Simulation summary

[GGA-PBEsol] ZrSiN2O [Cc, No. 9]: formation energy from the elements = -1.90 eV per atom
[PET-OMAD-S+D3(BJ) (machine-learned potential)] BeBrCl [Ima2, No. 46]: mean atomic volume = 22.7 Å^3/atom
[GGA-PBEsol] indium gallium sulfide InGaS2, sheet, -1% biaxial strain in its plane: elastic strain energy = 2.135 meV/atom, mean normal membrane stress (tension positive) = -0.977 N/m
[SevenNet-0 (machine-learned potential)] strontium zirconium gallium antimonide SrZrGaSb [Amm2, No. 38] (remark: doubtful: it relaxed to a cell whose proportions differ from the given one's by over 8%): formation energy from the elements = -0.50 eV per atom
[PBE+D3(BJ)] niobium platinum sulfide NbPtS4 [C2/m, No. 12], at 1.5 GPa: length of lattice vector a = 12.17 Å, lattice constant b = 3.462 Å, cell parameter along the c axis = 5.920 Å, density = 6.332 g/cc, nearest-neighbor distance averaged over all atoms = 2.421 Å, d_min(Nb–first shell) = 2.446 Å
[GGA-PBE] Ta2CSi [R-3m]: density of states N(E) averaged over approximately E_F ± 0.2 eV = 0.635 states/eV per atom, average band velocity magnitude at E_F = 5.316 10⁵ m/s
[AM05] NiP [P63/mmc], on the lattice of NiAs: magnetic moment per atom = 0.00 μB per atom
[r²SCAN] theta-CuGa2, -0.75% biaxial strain in the (001) plane: softest optical mode frequency at q = 0 (negative if unstable) = 76.40 cm-1
[DFT-LDA] barium zirconium titanium oxide Ba2ZrTiO6 [Pmm2, No. 25], +3% biaxial strain in the (001) plane: elastic strain energy = 24.82 meV/atom, average in-plane stress (σ_xx + σ_yy)/2 (tensile > 0) = 9.610 GPa
[GFN1-xTB (tight binding)] WS3 (tungsten trisulphide) [P4/nmm, No. 129], at 0.5 GPa (remark: doubtful: it relaxed to a cell whose proportions differ from the given one's by over 8%): mean atomic volume = 26.5 Å^3/atom
[PBE+D3] BC8 carbon: mean atomic volume = 5.6 Å^3/atom; vs experimental value: C (Fd-3m): volume 5.67 Å³/atom (283 K, diffraction)
[PET-OMat-S (machine-learned potential)] M'-type dysprosium tantalate, -1% biaxial strain in the (010) plane: mean atomic volume = 12.4 Å^3/atom; vs experimental value: unstrained DyTaO4 (P2/c): volume 12.36 Å³/atom (diffraction)